First-principles data

When YF3 (space group P-3m1) is calculated with GGA-PBEsol, the static permittivity is 10.1. Experiment gives YF3 (Pnma) a static permittivity of 9.723 (along b, 295 K, polarized infrared reflectance). When Cd2LaSbO6 (space group R-3) is calculated with GGA-PBEsol, the static permittivity is 21.8.